First-principles data

crystal; space group; case; functional; remark; result; measured
K2VNbO6; Pm; -; GGA-PBEsol; -; lowest zone-centre optic mode frequency (negative when imaginary) -323.6 1/cm; -
GaTe; -; freestanding sheet; PBE+D3(BJ); -; ionization potential 5.30 eV; -
Nb3Si; Pm-3m, #221; -; GGA-PBEsol; -; volume 16.3 Å³/atom; volume = 18.79 Å³/atom (diffraction)
GaAgOTe; R3m, #160; pressure: 4 GPa; r²SCAN; -; D(E) averaged from about 0.2 eV below to about 0.2 eV above EF 0.332 states/eV per atom; -
stishovite (SiO2); -; -; GW (G0W0 from PBE); -; calculated Eg 8.17 eV; optical gap = 8.75 eV (single crystal, 290 K, optical absorption threshold)
ZrGeO4; I-4m2; -; rigid-ion Morse (force field); doubtful: it relaxed to a cell whose proportions differ from the given one's by over 8%; "polycrystalline shear modulus in the Voigt-Reuss-Hill approximation 82.69 GPa; Young's modulus (Voigt–Reuss–Hill average) 220.1 GPa; elastic stiffness constant C11 437.3 GPa; elastic stiffness constant C12 125.3 GPa; elastic stiffness constant C13 143.6 GPa; elastic stiffness constant C33 285.5 GPa"; -
SnTiSSe3; -; freestanding sheet; PBEsol+SOC; -; E_vac − EF 5.77 eV; -
ZnGaInO4; R3m, #160; ε_[11-20] = -1%, uniaxial; GGA-PBEsol; -; me* 0.19 m_e; unstrained ZnGaInO4 (amorphous): electron mass = 0.34 m_e